First-principles data

crystal & symmetry & case & method & remark & result & lab value \\
\hline
monoclinic CuCdGaS3 & Cm & - & WC & - & calculated smallest direct gap 0.164 eV & - \\
monoclinic LaAuSe2 & C2/m & ε_biax = -3% in the (001) plane, all other strains zero & HSE06 hybrid DFT & - & calculated smallest direct gap 1.914 eV & - \\
MnP-type IrSi & Pnma & - & DFT (PBEsol) & - & energy of formation -0.7 eV/atom & formation enthalpy = -134 kJ/mol (298 K) \\
trigonal ordered W0.5Mo0.5Al5 & P312 & - & PET-OMat-S (machine-learned potential) & - & elastic constant C44 111.0 GPa; Poisson's ratio (Hill average) 0.214; longitudinal speed of sound in a polycrystal 7.487 km/s; transverse speed of sound in a polycrystal 4.516 km/s; elastic Debye temperature 597.7 K & - \\
orthorhombic ordered SrAuAs0.75P0.25 & Imm2 & ε_biax = -0.5% in the (001) plane & r2SCAN meta-GGA & without LO-TO splitting & top optical phonon 306 cm-1 & - \\
orthorhombic ordered Zn0.4Cd0.6S0.2Se0.8 & Imm2 & - & DFT (PBEsol) & - & lattice constant a 4.122 Å; lattice constant b 20.74 Å; lattice constant c 5.849 Å; density 5.420 g/cm³; mean distance to the nearest neighbour 2.471 Å & - \\
trigonal AlSiCN & P3m1 & - & PET-OMAD-S (machine-learned potential) & - & shear modulus (Hill average) 137.6 GPa; Young's modulus (Hill average) 335.4 GPa; elastic constant C11 418.8 GPa; elastic constant C12 114.9 GPa; elastic constant C13 78.61 GPa; elastic constant C33 407.9 GPa & - \\
monoclinic ZnAl2SnN4 & Pm & - & PET-MAD-S 1.6+D3(BJ) (machine-learned potential) & - & energy of formation -0.9 eV/atom & - \\
ScPd2Ga & P4/mmm & - & SCAN & - & volume 16 Å³/atom & ScPd2Ga (Fm-3m): volume = 15.97 Å³/atom (diffraction) \\
tetragonal HfMo5 & P4/mmm & - & HSE06 hybrid DFT & - & volume 16 Å³/atom & - \\
hexagonal PdTe & - & - & r²SCAN-L & - & density of states within about 0.2 eV of the Fermi level 0.555 states/eV per atom; mean Fermi velocity 5.352 10⁵ m/s & - \\
tetragonal CeCo2P2 & I4/mmm & - & r2SCAN meta-GGA & doubtful & energy of formation -1.0 eV/atom & - \\
tetragonal ordered Sc0.4In0.2Al0.4N & I4mm & - & PET-OMAD-S (machine-learned potential) & - & shear modulus (Hill average) 139.9 GPa; Young's modulus (Hill average) 341.3 GPa; elastic constant C11 432.3 GPa; elastic constant C12 56.67 GPa; elastic constant C13 129.5 GPa; elastic constant C33 332.2 GPa & - \\
Al2STe2 & Imm2 & - & DFT (PBEsol) & - & static permittivity 10 & - \\
monoclinic ordered Hg0.5Zn0.5SnTe2 & C2/m & - & DFT (PBEsol) & - & density of states within about 0.2 eV of the Fermi level 0.382 states/eV per atom & - \\
tetradymite-type Bi2Te2Se & R-3m & - & rev-vdW-DF2 & - & calculated band gap 0.2 eV & band gap = 0.3 eV (n-type) \\